Computed values

In the lab, VB2 (P6/mmm) shows a Debye temperature of 850 K (calorimetric, low-temperature specific heat). At the PBE level, AlB2-type VB2 [P6/mmm] shows a Debye temperature (elastic) of 1131 K.
In experiments on CdTe (F-43m), the band gap is 1.5 eV (zinc blende). At the HSE06 level, sphalerite-type CdTe shows a calculated electronic band gap of 1.41 eV.
At the PET-MAD-S 1.6 (machine-learned potential) level, pre-perovskite TiPbO3 (+2.25% equibiaxial strain in (001), other strain components zero) shows an elastic strain energy of 5.052 meV/atom and an average in-plane stress (σxx + σyy)/2 (tensile > 0) of 2.266 GPa.
At the AM05 level, RbCsF2 [No. 123] shows a CBM effective mass of 0.43 m_e.
At the PBEsol level, HgCd4Se5 [No. 156] (+1.2% biaxial strain parallel to (0001)) shows a volume of 28.8 Å³ per atom.
According to r2SCAN, GaSc5N6 [Amm2] (-1.5% biaxial strain in the (001) plane) has a CBM effective mass of 0.51 m_e.
At the PET-OMat-S (machine-learned potential) level, InBN2 [No. 160] shows a lowest q = 0 optical phonon frequency ν_opt (minus sign if imaginary) of 160.4 cm⁻¹.
At the MACE-MPA-0 (machine-learned potential) level, CuW2Ti2 [No. 8] (uniaxial [010] strain of -1%) shows a volume of 15.4 Å³ per atom.
According to r2SCAN, GeSiCSn [No. 25] (pressure: 12 GPa) has an electronic density of states near the Fermi level (within about 0.2 eV) of 0.218 states/eV per atom and an average Fermi velocity of 9.388 10⁵ m/s.
At the HSE06@PBE level, NbTaLiNaO6 [No. 5] (-2% biaxial strain parallel to (100)) shows a calculated lowest direct bandgap of 5.929 eV.
When Ge (Fd-3m) is measured, the volume is 22.64 Å³/atom (298 K, diffraction). According to r2SCAN, diamond-cubic Ge has a volume of 22.9 Å³ per atom.
Experiment gives unstrained In2Ge2O7 (C2/m) a band gap of 4.43 eV. At the HSE06@PBE level, monoclinic In2Ge2O7 (uniaxial [010] strain of +2%) shows a calculated electronic band gap of 3.69 eV.
At the PBE level, MoAl2 [I4/mmm] shows an electronic density of states near the Fermi level (within about 0.2 eV) of 0.942 states/eV per atom and an average Fermi velocity of 3.022 10⁵ m/s.
According to PBE, MgCaCl4 [No. 123] has a volume of 23.8 Å³ per atom.
At the r2SCAN level, NiHfNb2O8 [P2] shows a maximum spin magnetic moment on a single atom of 1.700 μB.
At the PBEsol level, sphalerite (ZnS) (uniaxial [111] strain of +2.4%) shows an elastic strain energy of 3.937 meV/atom and a tension-positive uniaxial stress of 2.889 GPa.
In the lab, GaP (wurtzite, P63mc) shows a band gap of 2.13 eV (nanostructure, 4 K). According to HSE06@PBE, hexagonal GaP (+0.75% biaxial strain parallel to (0001)) has a calculated lowest direct bandgap of 1.893 eV.
According to PBEsol, a sheet of As (uniaxially strained in-plane by +1%, normal to a shortest lattice vector) has an electron affinity χ of 3.86 eV.
At the PBEsol level, VCu3KS4 [No. 215] shows a magnetic moment per atom of 0.11 μB/atom.
According to LDA, NiAgCu2 [P-3m1] (remark: doubtful) has a maximum spin magnetic moment on a single atom of 0.113 μB.
Measurements on BaI2 (Pnma) find a volume of 42.18 Å³/atom (diffraction). According to PBEsol+D3(BJ), orthorhombic BaI2 [Pnma] has a volume of 38.5 Å³ per atom.
At the HSE06+D3(BJ)-ATM level, In4P3Sb [P3m1] (on the lattice of In4As3Sb) shows a calculated electronic band gap of 0.00 eV.
At the PBE level, Al2CoRu [No. 225] (uniaxial [111] strain of -1.6%) (remark: without LO-TO splitting) shows a highest-frequency Γ mode without LO–TO splitting of 360 cm⁻¹.
At the PET-OMAD-S (machine-learned potential) level, Ga2BC2 [No. 139] shows an incompressibility of 128 GPa.
According to PBE, GeSiO4 [No. 5] (-2.4% biaxial strain parallel to (001)) has a calculated lowest direct bandgap of 4.256 eV.
According to r2SCAN, NbMg14Na [No. 187] (-1.5% biaxial strain parallel to (11-20)) has an electronic density of states near the Fermi level (within about 0.4 eV) of 0.489 states/eV per atom.
At the CHGNet 0.3.0 (machine-learned potential) level, NbW [Cmmm] (remark: without LO-TO splitting) shows a highest-frequency Γ mode without LO–TO splitting of 167 cm⁻¹.
According to rev-vdW-DF2, CrNbS2Se2 [P2/m] (+1.2% uniaxial strain along [010]) has an electronic density of states near the Fermi level (within about 0.2 eV) of 0.443 states/eV per atom, a degree of spin polarisation around EF of 19.04 %, a maximum spin magnetic moment on a single atom of 2.430 μB, an elastic strain energy of 0.931 meV/atom and a tension-positive uniaxial stress of 1.372 GPa.
At the PBEsol level, Pb3Y5 [No. 193] shows an electronic density of states near the Fermi level (within about 0.4 eV) of 0.676 states/eV per atom.
At the PBEsol level, In2GeSiO7 [Cm] (-1% biaxial strain in the (001) plane) shows a CBM effective mass of 0.30 m_e.
At the LDA level, Zr2Hf3C2N3 [No. 8] (+3% biaxial strain parallel to (100)) shows a calculated electronic band gap of 0.00 eV.
At the PBEsol level, Hg3Cu [No. 194] shows a volume of 19.2 Å³ per atom.